Calculated properties

## PCl₂Br [P1]
rVV10 results
volume: 30.0 Å³/atom

## Ru2Al3 [I4/mmm], -2% uniaxial strain along [100]
PBEsol results
volume: 13.3 Å³/atom

## CuSn3O4 [Pmm2]
r²SCAN+rVV10 results
volume: 16.8 Å³/atom

## V4Ni [Fmmm]
r²SCAN+rVV10 results
volume: 12.6 Å³/atom

## WH [P6₃/mmc]
HSE06 results
volume: 8.7 Å³/atom

## BaTeF₆ [Fm3̄m]
PBEsol results
volume: 25.0 Å³/atom
expt.: BaTeF6 (Fdd2): volume 16.11 Å³/atom (diffraction)

## CsKPt₃Se₄ [Fmm2]
rev-vdW-DF2 results
remark: doubtful: it relaxed to a cell whose proportions differ from the given one's by over 8%
volume: 28.2 Å³/atom

## Ag₂HgSiSTe₃ [Cm]
PBEsol results
volume: 28.1 Å³/atom

## CdPb₂S₃ [Immm]
r2SCAN results
volume: 24.5 Å³/atom

## RuNi₃Si₈ [Pm3̄m], biaxially strained by +1.6% in the (001) plane
GFN1-xTB (tight binding) results
volume: 15.2 Å³/atom

## BaSrSn₂N₄ [I4̄], uniaxial [110] strain of -0.5%
r2SCAN results
volume: 17.8 Å³/atom

## Pb3HgTe4 [C2/m]
PET-OMAD-S (machine-learned potential) results
volume: 31.7 Å³/atom

## Ti2NiAu [P4mm], +2.4% biaxial strain in the (100) plane
PBEsol results
volume: 15.0 Å³/atom

## ZnAlBO4 [I-4], +0.8% biaxial strain in the (001) plane
LDA results
volume: 9.9 Å³/atom

## WMoO6 [R3m], at 8 GPa
r2SCAN results
volume: 13.4 Å³/atom

## CsPdO₆Br [P312]
r2SCAN results
volume: 16.5 Å³/atom